| Compound | Space group | System | Method | Remark | Result | measured |
|---|---|---|---|---|---|---|
| CsCeCdSe3 | No. 63 | - | PBE0 | - | spin moment per Ce atom 1.00 μ_B | - |
| GdPdBi | F-43m | - | PBE+D3 | - | bulk modulus 84 GPa | - |
| fluorite calcium fluoride | - | - | DFT-LDA | - | volume per atom 13 Å³/atom | volume = 13.58 Å³/atom (diffraction) |
| alpha-uranium disilicide | - | - | BLYP | in its own antiferromagnetic order | net magnetization 0.0 Bohr magnetons per atom | - |
| monoclinic zirconia | - | - | rVV10 | - | lattice parameter along the a axis 5.208 Å; b-axis lattice constant 5.270 Å; c lattice constant 5.396 Å; lattice angle β 99.33 degrees | a = 5.147, b = 5.204, c = 5.313 Å (X-ray powder diffraction, on the paper's own axes) |
| AlB2-type MnB2 | P6/mmm | - | optB88-vdW | - | lattice parameter along the a axis 2.991 Å; c lattice constant 2.993 Å | a = 3.005, c = 3.038 Å (diffraction) |
| Fe3Al2Si3O12 | No. 230 | - | HSE06+D3 | D3 may have made this false | spin moment per Fe atom 3.57 μ_B | - |
| chalcopyrite copper gallium sulfide | No. 122 | at the r²SCAN equilibrium geometry | mTASK | - | calculated bandgap energy 1.9 eV | band gap = 2.5 eV (77 K, direct, A transition, E parallel c, wavelength derivative reflectivity) |
| sulvanite Cu3NbSe4 | P-43m | - | r2SCAN meta-GGA | - | heat of formation -0.6 eV atom⁻¹ | - |
| hexagonal Mn5Si3 | - | - | optB88-vdW | - | heat of formation -0.3 eV atom⁻¹ | formation enthalpy = -48 kcal/mol (D88, 298 K) |
| Pt2B | No. 194 | - | vdW-DF-cx | - | heat of formation -0.2 eV atom⁻¹ | - |
| α-tungsten disilicide | - | - | PBE+D3 | - | heat of formation -0.5 eV atom⁻¹ | formation enthalpy = -92 kJ/mol, or -0.318 eV/atom (MoSi2-type, C11b, 298 K) |
| Cr3C2 | Pnma | on the r2SCAN structure | RPA | - | heat of formation -0.1 eV atom⁻¹ | formation enthalpy = -85.35 kJ/mol |
| helvite (Be3Mn4Si3O12S) | - | - | MS2 | - | calculated bandgap energy 3.0 eV | - |
| Ba3Ho2P4S16 | No. 60 | - | HSEsol | - | lattice parameter along the a axis 18.974 Å; b-axis lattice constant 10.213 Å; c lattice constant 12.518 Å | a = 19.088, b = 10.248, c = 12.565 Å (293 K, diffraction, on the paper's own axes) |
| Cs2CuNbSe4 | No. 70 | - | AM05 | - | heat of formation -1.0 eV atom⁻¹ | - |
| B2 rhodium aluminide | No. 221 | - | r²SCAN0 | - | lattice parameter along the a axis 2.954 Å | a = 2.981 Å (B2) |
| Li2In2SiSe6 | No. 9 | - | rVV10 | - | lattice parameter along the a axis 12.853 Å; b-axis lattice constant 7.416 Å; c lattice constant 12.823 Å; lattice angle β 110.28 degrees | a = 12.621, b = 7.379, c = 12.58 Å (single crystal, 296 K, single-crystal diffraction, on the paper's own axes) |
| lithium fluoride | - | - | PBE0 | - | elastic stiffness c33 124 GPa; elastic stiffness c44 66.1 GPa; elastic stiffness c66 66.1 GPa | C44 = 63 GPa (rock-salt, single crystal, 293 K) |
| alpha-tantalum hemicarbide | - | - | r²SCAN+D3 | - | lattice parameter along the a axis 3.099 Å; c lattice constant 4.926 Å | a = 3.091 Å (α, hexagonal) |
| geikielite (magnesium titanate) | No. 148 | - | r²SCAN+D3 | - | electronic contribution to the dielectric constant 4.38 | - |
| Na3WO4Cl | P4/nmm | - | vdW-DF-cx | - | volume per atom 17 Å³/atom | volume = 16.83 Å³/atom (293 K, diffraction) |
| Ti5Si3 | P63/mcm | - | B3LYP | - | net magnetization 0.0 Bohr magnetons per atom | - |
| demicheleite-(I) (bismuth sulfoiodide) | - | at the r2SCAN+rVV10 geometry | G0W0@PBE | - | calculated bandgap energy 2.5 eV | optical gap = 1.56 eV (light polarised E parallel to c) |
| NaFeO2 | Pna21 | - | optB86b-vdW | - | spin moment per Fe atom 3.21 μ_B | ordered moment = 4.2 μB (β, for Fe, 290 K) |
| α-silver orthovanadate | - | at the r²SCAN equilibrium geometry | PBEsol with its own U and V | - | calculated bandgap energy 0.8 eV | - |
| Gd2O3 | Ia-3 | - | r2SCAN meta-GGA | - | calculated bandgap energy 3.9 eV | band gap = 5.3 eV (bixbyite) |
| tellurobismuthite (bismuth telluride) | - | - | revTPSS | - | longitudinal sound velocity 2.46 km/s; shear wave velocity 1.46 km/s; characteristic Debye temperature Θ 142 K | longitudinal speed of sound = 2600 m/s (bulk reference value), transverse speed of sound = 1.55 km/s (polycrystal, 300 K, resonant ultrasound), Debye temperature = 165 K (from elastic constants, ultrasound) |
| matlockite-type SrClF | P4/nmm | - | AM05 | - | bulk modulus 49 GPa | bulk modulus = 53.7 GPa |
| tetragonal SrC2 | I4/mmm | - | r²SCAN+D4 | - | volume per atom 19 Å³/atom | volume = 19.09 Å³/atom (diffraction) |
| Be | P63/mmc | - | vdW-DF2 | - | lattice parameter along the a axis 2.253 Å; c lattice constant 3.539 Å | a = 2.27, c = 3.59 Å (hcp, 298 K) |
| Rb3Ta2AsS11 | No. 9 | at the r2SCAN+rVV10 geometry | G0W0@r²SCAN, plus r²SCAN's shift by spin-orbit coupling | - | calculated bandgap energy 3.3 eV | optical gap = 2.21 eV (powder, electronic absorption spectroscopy) |